compound, symmetry, system, functional, atomic volume [Å³ per atom], experiment
HfSSe, P3m1, -, LDA, 22.0, -
FeB2, P6/mmm, -1.2% uniaxial strain along [0001], GGA-PBEsol, 7.0, unstrained FeB2 (P6/mmm): volume = 8.12 Å³/atom (diffraction)
luzonite-type In3GaAs4, P-43m, -, PET-MAD-S 1.6 (machine-learned potential), 27.0, -
NaAgSc2S4, C2/m, at 1 GPa, GGA-PBE, 19.7, -